DFT results

According to DFT-PBE, tetragonal ordered Sc₀.₅Al₀.₅N (space group P4̄m2, tetragonal) has a static k value of 11.3.
According to PBE+D3(BJ), neutral Se on the W site (site 1 of 2) in orthorhombic MoW₂NbSe₈ (space group Pmm2, orthorhombic) (supercell size: 24 atoms, reference: pure elements) has an energy of formation of 4.39 eV.
According to DFT-PBE, a zinc-blende AlP(110) slab (space group F4̄3m, cubic) (film 17.5 angstroms in thickness) has a computed VBM–CBM gap of 1.19 eV. In experiments on bulk AlP (F-43m), the band gap is 2.45 eV (300 K, indirect absorption edge).
According to PET-OMat-S (machine-learned potential), Cd2AsCl (space group R3m) has a mean atomic volume of 31.3 Å3/atom.